{"formula": "ReB4", "sg": "P63/mmc", "xc": "DFT-PBE", "lattice parameter a [Å]": 2.935, "cell parameter along the c axis [Å]": 10.827, "lab value": "a = 2.93, c = 10.815 Å (hexagonal, puckered boron layers linked by B2 dumbbells, 300 K, synchrotron powder XRD)"}
{"formula": "CuSe3Br", "sg": "Pmna", "xc": "DFT-PBEsol", "lattice parameter a [Å]": 14.227, "b-axis lattice constant [Å]": 4.617, "cell parameter along the c axis [Å]": 7.504, "lab value": "a = 14.363, b = 4.488, c = 7.696 Å (diffraction, on the paper's own axes)"}